Simulation summary

At the LDA level, PbSi3 in R3m, rhombohedral shows a lowest optical phonon frequency at Γ (imaginary shown as negative) of 69.08 cm^-1.
According to revPBE+D3, RbLuSe2 in R-3m, rhombohedral (+4.5% shear strain between [11-20] and [1-100]) has a lowest optical phonon frequency at Γ (imaginary shown as negative) of 59.48 cm^-1.
At the PBE level, rock-salt NaBr in Fm-3m (-0.75% biaxial strain in the (111) plane) shows a lowest optical phonon frequency at Γ (imaginary shown as negative) of 127.3 cm^-1, an orientationally averaged electronic relative permittivity εr,∞ of 2.844, a long-wavelength index of refraction (isotropic average) of 1.687 and an optical birefringence (extraordinary minus ordinary) of 0.000. In the lab, unstrained NaBr (Fm-3m) shows an electronic permittivity of 2.6 and a refractive index of 1.613 (extrapolated to infinite wavelength).
At the rigid-ion Morse (force field) level, Zr2TiSiO8 in Cmmm, orthorhombic shows a lowest optical phonon frequency at Γ (imaginary shown as negative) of -60.39 cm^-1.
At the PBE level, SiO2 (silicon(IV) oxide) in I41/amd, tetragonal shows a lowest optical phonon frequency at Γ (imaginary shown as negative) of 332.6 cm^-1 and an orientationally averaged electronic relative permittivity εr,∞ of 3.256. In experiments on SiO2 (amorphous), the electronic permittivity is 2.25.
According to LDA, HfSiC2 in P63mc, hexagonal has a lowest optical phonon frequency at Γ (imaginary shown as negative) of 46.02 cm^-1.
At the PET-MAD-S 1.6 (machine-learned potential) level, Rb2CaH4 in I4/mmm, tetragonal shows a lowest optical phonon frequency at Γ (imaginary shown as negative) of 61.99 cm^-1.
At the PET-OMat-S (machine-learned potential) level, LaBi2O4Cl in P4/mmm, tetragonal (+1.5% shear strain between [110] and [001]) shows a lowest optical phonon frequency at Γ (imaginary shown as negative) of 46.66 cm^-1.
At the PET-MAD-S 1.6 (machine-learned potential) level, GaScNAs in P3m1, trigonal shows a lowest optical phonon frequency at Γ (imaginary shown as negative) of 119.1 cm^-1.
At the MACE-MPA-0 (machine-learned potential) level, Ca2TiSnO6 in R3m shows a lowest optical phonon frequency at Γ (imaginary shown as negative) of -212.4 cm^-1.
According to SevenNet-l3i5 (machine-learned potential), Mg2GeZnO4 in P4mm, tetragonal has a lowest optical phonon frequency at Γ (imaginary shown as negative) of 61.66 cm^-1.
At the MACE-MPA-0 (machine-learned potential) level, Sr2VSnS6 in P-3m1 shows a lowest optical phonon frequency at Γ (imaginary shown as negative) of -79.60 cm^-1.